Computed values

AMSET (r²SCAN's bands fitted to HSE06's, with spin-orbit coupling) run on monoclinic Ga4Ge3SiO8N4 (P2), temperature: 300, bands: hse06, carriers: electrons, doping: 19 finished: thermoelectric power from AMSET for 10¹⁹ electrons/cm³ at 300 K = -125 uV/K, AMSET power factor at 300 K and optimal electron doping = 4.6 μW/(cm K²), n-type PF_max at 300 K (AMSET, best axis) = 4.9 μW/(cm K²), n-type power factor anisotropy at 300 K (AMSET, best-axis peak over worst-axis value at the same doping) = 1.2, peak dimensionless figure of merit for electron carriers at 300 K with an assumed phonon thermal conductivity κ_ph = 0.13
DFT (r2SCAN) run on rhombohedral Ti3B2C2 (R-3m) finished: shear modulus = 224 GPa, modulus of elasticity = 520 GPa
r²SCAN+rVV10 run on monoclinic NaP4N7 (C2/c) finished: calculated band gap = 4.79 eV
r²SCANh run on cubic Ca6GeO8 (Fm-3m) finished: ε_∞ = 3.22, lowest zone-center optical phonon frequency = 137 1/cm, highest optical phonon frequency for q → 0 including the nonanalytic term = 610 1/cm
DFT (r2SCAN) run on TiMo2Si6 (Fmmm) finished: mass density = 5.55 g/cm^3, ΔE vs. competing phases = 69 meV per atom, cohesive energy of the solid = 5.31 eV atom⁻¹, total DOS at the Fermi energy = 0.32 per eV per atom
DFT (r2SCAN) run on hexagonal Mn3Co3Ge2As (P-62m), (10-11)-oriented surface finished: surface formation energy = 1.35 J/m^2
r²SCAN+rVV10 run on monoclinic K5Re(CN)6 (C2/m) finished: volume per atom = 17.5 A^3/atom
hybrid DFT (HSE06) run on monoclinic MgMo2O7 (P21/c) finished: formation energy per atom = -2.16 eV atom⁻¹
DFT (r2SCAN) run on Sr4Ta3O10 (I4/mmm) finished: formation energy per atom = -3.10 eV atom⁻¹
hybrid DFT (HSE06) run on tetragonal RbB2AsO6 (I-42d) finished: calculated band gap = 5.99 eV
DFT (PBEsol) run on cubic Mg4Pd5Sn4 (P-43m), (1 1 0)-oriented surface finished: surface formation energy = 1.02 J/m^2
strained cells' levels (r²SCAN, without spin-orbit coupling) run on triclinic ordered Mg0.375Cd0.625Sb (P1), temperature: 900, bands: hse06, carriers: holes, doping: 19 finished: DP constant for holes = 1.2 eV
r²SCAN+rVV10 run on triclinic Ca2SnSiO4IBr (P-1) finished: volume per atom = 21.0 A^3/atom
DFT (r2SCAN) run on monoclinic LaY(BO3)2 (P21/c) finished: net magnetic moment μ = 0.00 μB per atom
phonons at Γ and the response to a field (r²SCAN+rVV10) run on orthorhombic NaAlSbAs3 (Pnma), temperature: 600, bands: hse06, carriers: electrons, doping: 19 finished: static dielectric constant used in AMSET = 16.8, effective polar optical phonon energy = 16 meV
DFT (r2SCAN) run on triclinic Ca2V2O7 (P-1) finished: formation energy per atom = -3.02 eV atom⁻¹ [expt.: formation enthalpy -3083 kJ/mol (298 K, Kubaschewski's thermochemical tables)]